DFT results

| crystal | space group | system | theory | remark | result | measured |
|---|---|---|---|---|---|---|
| HgZn3SeTe3 | #25 | [100], [010] shear strain component = +1.12% | hybrid DFT (HSE06) | - | computed min. direct gap 1.219 eV; energy relative to the unstrained structure 0.163 meV atom⁻¹; tangential stress 0.162 GPa | - |
| KRb3Pt2H4 | #115 | - | hybrid DFT (HSE06) | - | computed min. direct gap 2.841 eV | - |
| tetragonal SiS2 | #122 | uniaxial ε_[100] = +1%, ε_⊥ = 0 | DFT (r2SCAN) | - | computed min. direct gap 3.752 eV | - |
| Ba2ZrTiO6 | #225 | uniaxial strain ε = -0.75% along [111] | r²SCAN0+SOC | - | computed min. direct gap 4.911 eV | - |
| ScAl3N4 | P3m1 | -1% biaxial strain in the (0001) plane | DFT (PBEsol) | - | computed min. direct gap 2.938 eV | - |
| CdPbSn2S3Se | Pm | - | MN15 | - | computed min. direct gap 1.547 eV | - |
| AlSCl | #156 | - | HSE06+D3 | - | computed min. direct gap 5.180 eV | - |
| Zn4S2SeTe | #121 | - | TPSSh | - | computed min. direct gap 2.115 eV | - |
| zinc-blende SiGe | - | +0.5% biaxial strain parallel to (111) | HSEsol | - | computed min. direct gap 2.386 eV | - |
| Si4Ge3Sn | #8 | -2% biaxial strain parallel to (001) | HSEsol | doubtful | computed min. direct gap 0.736 eV | - |
| Sr2SiO4 | #11 | - | DD-r²SCANH | - | computed min. direct gap 8.178 eV | - |
| Pb2SeTe | #122 | - | DD-RSH-CAM+SOC | - | computed min. direct gap 0.854 eV | PbSe0.5Te0.5 (alloy, Fm-3m): band gap = 0.3 eV (300 K, optical gap) |